Calculated properties

fcc cobalt by DFT (r2SCAN) -> volume 10.8 Å³/atom [observed: volume 11.13 Å³/atom (291 K, diffraction)]
2H-tungsten ditelluride (P63/mmc, no. 194) by rVV10 -> density ρ 9.170 g cm⁻³, avg. NN distance r_NN 2.766 angstrom, a-axis length 3.594 angstrom, c-axis lattice parameter 14.22 angstrom, average nearest-neighbor distance at the 3-coordinate Te site 2.766 angstrom [observed: WTe2 (Pmn21): density 9.43 g/cm³]